[HSE06 with spin-orbit coupling] As2 Zn1 [#14], on the r2SCAN structure: theoretical min. direct gap = 0.90 eV [measured: band gap 0.92 eV]
[BEEF-vdW] cubic Laves phase LaAl2: enthalpy of formation = -0.50 eV atom⁻¹ [measured: formation enthalpy -150.62 kJ/mol (298 K)]
[optB86b-vdW] alpha-Sr3(PO4)2: second-order elastic constant C33 = 202 GPa, second-order elastic constant C44 = 47.1 GPa, second-order elastic constant C66 = 47.1 GPa
[r²SCAN] FeSb2O4 [P42/mbc] (remark: without LO-TO splitting): ω_max(Γ) = 712 cm-1 [measured: highest zone-centre phonon 709 cm⁻¹ (polarised Raman)]
[SCAN] monteponite (CdO) (remark: without LO-TO splitting): ω_max(Γ) = 268 cm-1 [measured: highest zone-centre phonon 262 cm⁻¹ (rocksalt, infrared measurements)]
[r²SCAN] spinel CdCr2S4: cell volume per atom = 19.4 Å³ per atom [measured: volume 19.05 Å³/atom (diffraction)]
[GGA-PBEsol] Pt1 Te1 [#166]: longitudinal acoustic velocity (vL) = 3.03 km s⁻¹, transverse speed of sound = 1.55 km s⁻¹, Debye temperature = 179 K
[GGA-PBEsol] beta-Ag8SnSe6: cell length a = 7.972 Å, b-axis length = 7.676 Å, lattice constant c = 10.854 Å [measured: a = 11.07 Å (β', 298 K, on the paper's own axes)]
[r2SCAN+D3] B20 MnSi: enthalpy of formation = -0.40 eV atom⁻¹ [measured: formation enthalpy -0.315 eV/atom (298 K)]
[PBEsol, Reuss's bound at 300 K, on the crystal relaxed again in that] rock-salt LiCl [#225]: B0 = 29 GPa [measured: bulk modulus 29.8 GPa (rocksalt, 298 K, isothermal, from compiled compressibilities)]
[BLYP] K2 S5 Sn2 [#15]: cell length a = 11.586 Å, b-axis length = 8.230 Å, lattice constant c = 11.902 Å, unit cell parameter beta = 107.94 °
[B3LYP] Al2 Fe3 O12 Si3 [#230]: theoretical min. direct gap = 3.74 eV
[r2SCAN0] elpasolite Cs2NaBiCl6: enthalpy of formation = -1.87 eV atom⁻¹
[r2SCAN, corrected for spin-orbit coupling] O4 Pb3 [#135]: enthalpy of formation = -1.06 eV atom⁻¹ [measured: formation enthalpy -734.7 kJ/mol (tetragonal, 298 K)]
[PET-MAD (a learned potential that was trained on r2SCAN), at its own relaxed structure and not DFT's] Li1 N1 O3 [#167]: enthalpy of formation = -1.03 eV atom⁻¹ [measured: formation enthalpy -115.47 kcal/mol (298 K)]
[r²SCAN] type-I clathrate K4Si23: cell length a = 10.294 Å [measured: a = 10.3 Å (single crystal)]
[HSE] Ba1 F4 Zn1 [#36]: cell volume per atom = 15.2 Å³ per atom [measured: volume 14.79 Å³/atom (50 K, diffraction)]
[r2SCAN+rVV10] PdPb2 [I4/mcm]: energy required to separate the solid into free neutral atoms = 3.78 eV atom⁻¹
[r2SCAN+D4] anosovite-type Ta3N5: enthalpy of formation = -1.33 eV atom⁻¹ [measured: formation enthalpy -849.8 kJ/mol (powder, high-temperature oxide melt drop solution calorimetry)]
[r2SCANh] Ce1 Sn3 [#221]: cell length a = 4.745 Å [measured: a = 4.71 Å (L1_2)]
[r²SCAN] phenacite-type Li2WO4: cell volume per atom = 13.5 Å³ per atom [measured: volume 13.61 Å³/atom (diffraction)]
[r2SCAN+D3] Li [#229]: cell length a = 3.423 Å [measured: a = 3.5 Å (bcc, 298 K)]
[optB88-vdW] Ag1 I3 O9 Pd1 [#2]: cell length a = 7.237 Å, b-axis length = 8.063 Å, lattice constant c = 8.595 Å, angle between the b and c axes = 63.45 °, unit cell parameter beta = 76.29 °, interaxial angle gamma = 82.57 °
[revPBE] phenacite-type Li2MoO4: longitudinal acoustic velocity (vL) = 4.68 km s⁻¹, transverse speed of sound = 2.53 km s⁻¹, Debye temperature = 341 K